First-principles data

* Pm-Cu compound Pm5Cu6 (No. 65), (010) slab: DFT (r2SCAN) surface energy 0.80 J/m2
* Fe6Ge5 (iron germanide) (No. 12): DFT (r2SCAN) net magnetic moment 1.17 μB/atom
* Sc-Mn-Al compound ScMn2Al5 (No. 139): DFT (r2SCAN) computed band gap 0.00 eV
* La3RuIn (P63/mmc): derived from r2SCAN and from the RPA on formation and cohesion (on r2SCAN's orbitals) disagreement between the RPA's formation energy and the functional's 0.212 eV per atom
* Sn5Se6 (C2/m): G0W0@HSE06 with spin-orbit coupling inversion energy by G0W0 (negative if inverted) 0.12 eV, margin of the class by G0W0 0.12 eV
* Sr2PtH6 (I4/mmm): DFT (r2SCAN) net magnetic moment 0.00 μB/atom
* monoclinic NaSbS2 (No. 15): r2SCAN+rVV10 density 3.67 g/cm³, energy above competing phases -59 meV/atom, cohesive energy 3.33 eV/atom; vs measured: NaSbS2 (β, NaCl type, high-temperature modification, Fm-3m): density = 3.6 g/cm³ (X-ray density)
* scheelite-type CaMoO4 (I41/a): AFQMC on the volume (against r2SCAN) correction by AFQMC to the volume -0.1 %
* C15 CaAl2 (No. 227): the RPA on formation and cohesion (on r2SCAN's orbitals) cohesive energy by the RPA 3.01 eV per atom, formation energy by the RPA -0.344 eV per atom; vs measured: formation enthalpy = -100 kJ/mol
* ScAsTe (No. 62), (101) slab: r2SCAN+rVV10 ionization energy 4.44 eV
* ZnCN2 (No. 122): derived from G0W0@HSE06 widening of HSE06's gap by G0W0 1.13 eV
* AgZnPS4 (No. 33): hybrid DFT (HSE06) computed band gap 3.48 eV; vs measured: band gap = 2.76 eV (powder, optical gap)
* Sr-Ca-Sn compound SrCaSn (No. 62), start: r²SCAN: GW (G0W0@r2SCAN) computed band gap 0.84 eV
* CdInSbTe (No. 160): r2SCAN+rVV10 bulk modulus 44 GPa
* Au-Tl compound Au7Tl2 (No. 166), (0001) slab: DFT (r2SCAN) surface energy 0.59 J/m2
* CuCdF4 (copper cadmium fluoride) (No. 140): DFT (r2SCAN) net magnetic moment 0.00 μB/atom
* cubic double perovskite Ba2ZnWO6: DFT (r2SCAN) shear modulus 62 GPa, Young's modulus 162 GPa
* Li-Pt-Ga compound Li2PtGa (No. 216): DFT (r2SCAN) net magnetic moment 0.00 μB/atom
* ordered Hf0.5Ti0.5Ru (No. 225): DFT (r2SCAN) shear modulus 108 GPa, Young's modulus 277 GPa
* TaFeB3 (tantalum iron boride) (No. 63), (170) slab: DFT (r2SCAN) surface energy 2.31 J/m2
* La2C3 (lanthanum carbide) (No. 220), spin-unpolarized: r2SCAN+rVV10 volume 17.0 Å³/atom; vs measured: La2C3 (I-43d): volume = 17.14 Å³/atom (diffraction)
* CuInSnSe4 (copper indium tin selenide) (No. 82): hybrid DFT (HSE06) computed least direct gap 1.26 eV
* K2Zr(BO3)2 (No. 166): DFT (r2SCAN) net magnetic moment 0.00 μB/atom
* Be2SiC2 (No. 115): diffusion Monte Carlo on cohesion (with LDA's fixed nodes, against r2SCAN) correction by diffusion Monte Carlo to the cohesive energy -0.19 eV per atom